DFT results

Crystal; Symmetry; Case; Functional; Remark; Result; experiment
Ce3SnO8; Pm-3m; -; r2SCAN meta-GGA; doubtful: the cell and its end members may not have kept one structure; energy of mixing from CeO2 and SnO2 in the Fm-3m structure 90.22 meV/atom; -
ScHfSnN; P-3m1; -; PET-OMAD-S (machine-learned potential); -; volume 16.4 Å³ per atom; -
ScAgTe2; P-3m1; -; PET-OMAD-S (machine-learned potential); -; volume 25.1 Å³ per atom; -
ordered Ba2Sb0.25As0.75; Amm2; -; GAM; -; volume 42.8 Å³ per atom; -
BaSiF6; Fm-3m; -; B1WC; -; calculated band gap 9.00 eV; -
ScIrSn; F-43m; -; r2SCAN meta-GGA; -; "density 9.284 g/cm³; mean distance to the nearest neighbour 2.745 Å; lattice constant a 6.338 Å; mean distance from the Ir site to its 8 nearest neighbours 2.745 Å"; -
Hf3VC4; I4/mmm; -; PET-OMat-S (machine-learned potential); -; volume 11.7 Å³ per atom; -
LaSiAl; P63/mmc; -; PET-OMat-S (machine-learned potential); -; volume 23.0 Å³ per atom; -
stannite-type Cu2HgGeTe4; -; -; HSE06 hybrid DFT; -; calculated band gap 0.44 eV; -
K3F2Br; Immm; +1.5% [100] uniaxial strain; SG4; -; "lowest optical phonon at the zone centre (negative if imaginary) 45.28 cm⁻¹; mean electronic relative permittivity 2.206; long-wavelength refractive index (mean over directions) 1.485"; -
CuAu-ordered Ga0.5Al0.5N; -; [100], [001] shear strain component = +1.12%; HSE06 hybrid DFT; -; calculated band gap 4.17 eV; -
BN; P-6m2; +1% [0001] uniaxial strain; DFT-LDA; without LO-TO splitting; top optical phonon 1382 cm⁻¹; unstrained BN (hexagonal layered (h-BN), P63/mmc): highest zone-centre phonon 1365 cm⁻¹ (powder, Raman spectroscopy)